First-principles data

At the r2SCAN meta-GGA level, Mg$_5$Ag$_8$ (I4/m, tetragonal) shows a mean atomic volume of 18.0 Å^3/atom. At the r2SCAN meta-GGA level, Ta3W2Si3B (P63/mcm) shows a mean atomic volume of 14.0 Å^3/atom. According to r2SCAN meta-GGA, Hf$_{12}$Ta$_2$Sn (R-3, rhombohedral) has a mean atomic volume of 21.7 Å^3/atom. At the r²SCAN+rVV10 level, MnZrN (P4/nmm) shows a mean atomic volume of 12.8 Å^3/atom. At the r2SCAN meta-GGA level, Mg$_2$CdSb$_2$ (P3m1, trigonal) shows a mean atomic volume of 26.4 Å^3/atom. At the r²SCAN+rVV10 level, RhTeBr (P3m1, trigonal) shows a mean atomic volume of 25.1 Å^3/atom. According to r2SCAN meta-GGA, ReOs$_2$B (P3m1, trigonal) (spin-unpolarized) has a mean atomic volume of 12.3 Å^3/atom. According to r²SCAN+rVV10, Rb$_3$CrI$_5$Cl (Amm2, orthorhombic) has a mean atomic volume of 44.2 Å^3/atom. According to r2SCAN meta-GGA, Er$_2$O$_2$(CN$_2$) (P-3m1, trigonal) has a mean atomic volume of 13.4 Å^3/atom. At the GGA-PBE level, PbSe (Cmcm) shows a mean atomic volume of 30.2 Å^3/atom. In the lab, PbSe (Fm-3m) shows a volume of 28.45 Å³/atom (120 K, diffraction). According to r2SCAN meta-GGA, NaAgCu$_2$Se$_2$ (P4/nmm, tetragonal) has a mean atomic volume of 18.0 Å^3/atom. According to r²SCAN+rVV10, PtSeS (P3m1, trigonal) has a mean atomic volume of 19.8 Å^3/atom. At the r2SCAN meta-GGA level, Mn4FeCo2Pt (P4/nmm) shows a mean atomic volume of 13.2 Å^3/atom. At the r2SCAN meta-GGA level, Cs$_2$AgBaCl$_6$ (Fm-3m, cubic) shows a mean atomic volume of 34.5 Å^3/atom. At the r2SCAN meta-GGA level, Cu$_2$MnGa (Fm-3m, cubic) shows a mean atomic volume of 12.9 Å^3/atom. According to r²SCAN+U+rVV10, FeBr2F (Immm) has a mean atomic volume of 22.2 Å^3/atom. According to HSE06 hybrid DFT, SrCa$_4$O$_5$ (I4/m, tetragonal) has a mean atomic volume of 14.5 Å^3/atom. According to r2SCAN meta-GGA, BaSrBiSbO$_6$ (F-43m, cubic) has a mean atomic volume of 15.5 Å^3/atom. According to r²SCAN+rVV10, TlGa4AsP4 (R3m) has a mean atomic volume of 21.8 Å^3/atom. At the GGA-PBE level, NaSrAu2 (Cmcm) (no spin) shows a mean atomic volume of 27.2 Å^3/atom. According to r2SCAN meta-GGA, CuRhTeSe3 (P21) has a mean atomic volume of 20.1 Å^3/atom. According to r2SCAN meta-GGA, La$_5$Pb$_3$Se (P6$_3$/mcm, hexagonal) has a mean atomic volume of 32.9 Å^3/atom. According to r2SCAN meta-GGA, TaVC$_2$ (P6$_3$/mmc, hexagonal) has a mean atomic volume of 10.1 Å^3/atom. According to r²SCAN+U, Mn2FeO4 (I41/amd) has a mean atomic volume of 11.0 Å^3/atom. According to r2SCAN meta-GGA, Rb$_2$Ba(O$_2$)$_2$ (I-42d, tetragonal) has a mean atomic volume of 20.5 Å^3/atom. According to r2SCAN meta-GGA, spinel Ni2CoO4 (Fd-3m) has a mean atomic volume of 9.6 Å^3/atom. According to r²SCAN+D4, SiS$_2$OF$_6$ (P1, triclinic) has a mean atomic volume of 16.9 Å^3/atom. At the r2SCAN meta-GGA level, LaB$_4$C$_2$ (I4/mmm, tetragonal) shows a mean atomic volume of 8.9 Å^3/atom. According to r2SCAN meta-GGA, Lu7Pt10 (Cmce) (no spin) has a mean atomic volume of 19.2 Å^3/atom. At the r²SCAN+rVV10 level, Th$_3$U$_2$Pd$_2$Pt$_{13}$ (C2/m, monoclinic) shows a mean atomic volume of 18.2 Å^3/atom. According to r²SCAN+rVV10, WSeBr3 (C2/m) has a mean atomic volume of 26.7 Å^3/atom. According to r²SCAN+rVV10, SeS (C2) has a mean atomic volume of 25.8 Å^3/atom.